Computed values

Q: What does HSE06 give for FeCr2S4 (Fd-3m) (+1.2% uniaxial deformation along [110])?
A: The largest spin moment on one atom is 3.243 μB.
Experimentally, unstrained FeCr2S4 (Fd-3m) has an ordered moment of 3.69 μB (for Fe, 4 K, neutron powder diffraction).

Q: What does r²SCAN give for Ti3VO8 (C2/m) (-1.5% uniaxial deformation along [010])?
A: The largest spin moment on one atom is 0.915 μB.